Calculated properties

| crystal | symmetry | system | functional | remark | result | observed |
|---|---|---|---|---|---|---|
| Ba$_2$Y$_2$Zn$_8$O$_{13}$ | #1 | - | HSE06 | - | computed smallest direct gap 3.26 eV; computed E$_g$^SOC 3.26 eV | - |
| In$_4$S(1 1 0) surface | #87 | - | r2SCAN+rVV10 | - | electron work function 3.9 eV | - |
| Al$_4$SnSb$_2$Te | #121 | - | HSE06 | - | computed E$_{gap}$ 1.6 eV | - |
| Ag$_2$MgSiSe$_3$S | #8 | - | r2SCAN | - | bulk modulus K 56 GPa | - |
| CdZnS$_2$ | #115 | - | a thermal average over PBEsol's bands (fitted to HSE06's) | - | HSE06 conductivity effective mass of electrons 0.198 mₑ | - |
| Ba$_2$Bi$_2$O$_2$Te$_3$(2 0 -1) surface | #12 | - | r2SCAN | - | surface energy σ 0.2 J/m² | - |
| Sc$_3$BO$_6$(0 1 1) surface | #62 | - | r2SCAN | - | surface energy σ 1.5 J/m² | - |
| Sc$_5$As$_4$Te | #71 | - | r2SCAN | - | density 5.04 g cm⁻³; signed distance to the hull of all other phases (positive above) 31 meV/atom; cohesive energy (E$_{coh}$) 4.94 eV/atom; DOS(E$_F$) 0.21 per eV per atom | - |
| Y$_3$AlC(2 2 1) surface | #221 | - | r2SCAN | - | surface energy σ 1.5 J/m² | - |
| CuCdGaS$_3$ | #20 | - | r2SCAN+rVV10 | - | bulk modulus K 78 GPa | - |
| Ag$_{25}$Bi$_3$O$_{18}$ | #147 | - | r2SCAN+rVV10 | - | cell volume per atom 16 Å³/atom | volume 15.77 Å³/atom (diffraction) |
| LiSmMo2O8 | P1 | - | HSE06 | 4f levels left out | computed E$_{gap}$ 4.9 eV | - |
| BeSnAsP | Cc | - | HSE06 | - | net magnetization 0.0 μB/atom | - |
| Nd$_3$Rh$_3$Si | #12 | - | linear response in r2SCAN | - | e-ph coupling parameter λ from the r²SCAN meta-GGA 0.43 | - |
| CdInAlTe4 | I-4 | - | HSE06+D3 | - | ΔE$_f$ -0.5 eV/atom | - |
| Mg$_2$ZnS$_3$ | #36 | - | HSE06 | - | computed smallest direct gap 4.19 eV | - |
| Ga$_2$AlSb$_3$ | #119 | - | r2SCAN+rVV10 | - | maximum directional lattice thermal conductivity at room temperature from the Boltzmann transport equation with r2SCAN 39.97 W/m·K | - |
| Tl$_2$Cr$_3$Te$_6$ | #12 | - | r2SCAN | the magnetic order is undecided | max. atomic moment 3.17 μB; μ_0M_s 0.30 T; abs(P(E$_F$)) 33 %; E(lowest non-FM order) − E(FM) 3 meV per magnetic atom | - |
| MgBeSi$_2$P$_4$ | #82 | - | HSE06 | - | computed smallest direct gap 1.97 eV | - |
| Bi2Ga4O9 | Pbam | - | r2SCANh | - | ΔE$_f$ -1.8 eV/atom | - |
| Hf$_4$CO | #164 | - | r2SCAN+rVV10 | - | computed E$_{gap}$ 0.0 eV | - |
| MgGaAl(1 1 8) surface | #141 | - | r2SCAN | - | electron work function 3.8 eV | - |
| Gd6WO12 | R-3 | temperature: 300, mass of: W, mass: 127.6 | Boltzmann equation in r2SCAN, with W's mass set to 127.6 | without scattering by spins | κ$_L$ along b at room temperature (r2SCAN, phonon BTE, modified mass for one element) 3.59 W/m·K; c-axis lattice thermal conductivity at room temperature from the Boltzmann transport equation in r2SCAN with the atomic mass of one element altered 4.68 W/m·K | - |
| Cs2CrF5 | P4/mmm | - | HSE06 | - | Δn at 193 nm (HSE06 bands) 0.010; refractive index n at 193 nm from the HSE06 band structure 1.60 | - |